| crystal | symmetry | method | result | observed |
|---|---|---|---|---|
| BiScO4 | P4/m | r²SCAN | shear modulus 28 GPa; Young's modulus of elasticity 75 GPa | - |
| zirconium antimonide (Zr3Sb) | I-4 | r²SCAN | ΔEf -0.6 eV per atom | - |
| lithium niobium fluoride (Li2NbF6) | P-31m | r²SCAN | shear modulus 32 GPa; Young's modulus of elasticity 81 GPa | - |
| barium titanium oxide (BaTiO3) | Pnma | r²SCAN | V/N 15 Å³/atom | BaTiO3 (R3m): volume 12.84 Å³/atom (diffraction) |